DFT results

1. GaSb, sheet, two layers, turned 180°, Sb over Ga: DFT (LDA) electronic density of states near the Fermi level (within about 0.2 eV) 0.404 states/eV per atom, interlayer binding energy of the bilayer 0.326 J/m²
2. barium aluminum lead silicide (BaAl2PbSi) (space group No. 156): DFT (PBE) cell volume per atom 28.1 Å3/atom
3. Mo-Al-Ir compound Mo6AlIr (space group No. 115), m/n superlattice, m = 2, n = 2: DFT (r2SCAN) density ρ 10.78 g/cc, mean nearest-neighbour distance 2.542 Å, lattice parameter a 4.962 Å, length of lattice vector c 9.945 Å, average nearest-neighbor distance around Ir (CN = 12) 2.781 Å, average nearest-neighbor distance around Al (CN = 12) 2.771 Å
4. Pb2Sn2SeSTe2 (space group No. 123), m/n superlattice, m = 1, n = 1: DFT (PBE) cell volume per atom 31.6 Å3/atom
5. rock-salt CrN (space group Fm-3m): DFT (PBEsol) (remark: not the ground state) cell volume per atom 8.3 Å3/atom [experiment: volume = 8.92 Å³/atom (diffraction)]
6. InAlO3 (space group Cm): revPBE calculated bandgap energy 1.31 eV
7. cubic SrTiO3: GLLB-SC calculated bandgap energy 3.92 eV [experiment: band gap = 3.25 eV (perovskite, ellipsometry)]
8. barium strontium titanium oxide (BaSrTi2O6) (space group No. 225), m/n superlattice, m = 1, n = 1: DFT (PBE) density ρ 5.468 g/cc, mean nearest-neighbour distance 2.157 Å, lattice parameter a 7.970 Å, average nearest-neighbor distance around Ba (CN = 12) 2.818 Å, average nearest-neighbor distance around Sr (CN = 12) 2.818 Å
9. PdPtGe2 (space group Pmc21), 1 + 1 superlattice: revPBE electronic density of states near the Fermi level (within about 0.4 eV) 0.297 states/eV per atom
10. Ti-W-Al compound TiWAl4 (space group No. 216): MACE-MPA-0 (machine-learned potential) incompressibility 201 GPa
11. gallium aluminum indium antimonide (Ga2AlInSb4) (space group No. 25), m/n superlattice, m = 1, n = 1: DFT (PBE) density ρ 5.036 g/cc, mean nearest-neighbour distance 2.716 Å, lattice parameter a 4.477 Å, lattice constant b 8.964 Å, length of lattice vector c 6.312 Å, average nearest-neighbor distance around Al (CN = 4) 2.704 Å
12. GaAlBiSb (space group P3m1), 2 + 2 superlattice: DFT (PBEsol) cell volume per atom 30.3 Å3/atom
13. barium strontium manganese oxide (BaSrMn2O6) (space group No. 187), m/n superlattice, m = 1, n = 1: MACE-MPA-0 (machine-learned potential) cell volume per atom 13.8 Å3/atom
14. Bi2Te3, sheet, two layers, turned 180°, Te over Te: RPBE+D3 electron affinity (EA) 3.58 eV
15. HfZrSO (space group No. 187), m/n superlattice, m = 2, n = 2: PW91 electronic density of states near the Fermi level (within about 0.4 eV) 0.146 states/eV per atom
16. fcc Al: DFT (PBE) cell volume per atom 16.5 Å3/atom [experiment: volume = 16.41 Å³/atom (diffraction)]
17. Mg3SbAs (space group No. 10), m/n superlattice, m = 1, n = 1: HSE06@PBE calculated bandgap energy 0.88 eV
18. SnGeSeS (space group No. 6), m/n superlattice, m = 4, n = 4: rev-vdW-DF2 average nearest-neighbor distance around Ge (CN = 3) 2.553 Å, average nearest-neighbor distance around Sn (CN = 3) 2.727 Å
19. BN, sheet: rev-vdW-DF2 valence band maximum below the vacuum level 5.97 eV
20. ordered AlSb0.5As0.5 (space group No. 115), m/n superlattice, m = 1, n = 1: PET-OMAD-S+D3(BJ) (machine-learned potential) G_H 32.41 GPa, VRH Young's modulus 82.85 GPa
21. CrFeTe2 (space group Pmmn), 2 + 2 superlattice: DFT (PBEsol) average nearest-neighbor distance around Fe (CN = 8) 2.681 Å
22. Fe2Co2PdPtNi2 (space group No. 47), m/n superlattice, m = 1, n = 1: DFT (PBEsol) average nearest-neighbor distance around Pt (CN = 12) 2.561 Å
23. titanium tantalum nitride (TiTaN2) (space group No. 187): DFT (PBEsol) electronic density of states near the Fermi level (within about 0.4 eV) 0.427 states/eV per atom
24. ordered Hf0.5Ti0.5B (space group No. 26): PET-MAD-S 1.6 (machine-learned potential) cell volume per atom 11.8 Å3/atom
25. sodium silver oxide (NaAgO) (space group No. 123), m/n superlattice, m = 2, n = 2: MACE-MPA-0 (machine-learned potential) cell volume per atom 15.3 Å3/atom [experiment: NaAgO (I-4m2): volume = 17.37 Å³/atom (diffraction)]
26. bismuth scandium oxide (BiScO3) (space group No. 161): RPBE conduction-band effective mass 0.73 m0
27. HfNbCN (space group No. 160), m/n superlattice, m = 2, n = 2: DFT (r2SCAN) cell volume per atom 11.5 Å3/atom
28. Hf4CN (space group No. 119): DFT (PBEsol) cell volume per atom 15.7 Å3/atom
29. Cs2Na2TeS (space group No. 99), m/n superlattice, m = 1, n = 1: PBE+D3(BJ) cell volume per atom 34.1 Å3/atom
30. CrNi3 (space group Pmmn): AM05 (remark: not the ground state; doubtful) cell volume per atom 10.3 Å3/atom
31. lead chloride (PbCl2), sheet, bilayer, 180° twist, Cl on top of Cl: rev-vdW-DF2 lattice parameter a 4.295 Å, mean nearest-neighbour distance 2.919 Å, out-of-plane distance between the outermost atoms 9.826 Å, center-to-center interlayer distance 6.747 Å
32. SnSeTe, sheet, parallel-stacked bilayer, Te on top of Se: DFT (LDA) electronic density of states near the Fermi level (within about 0.2 eV) 0.425 states/eV per atom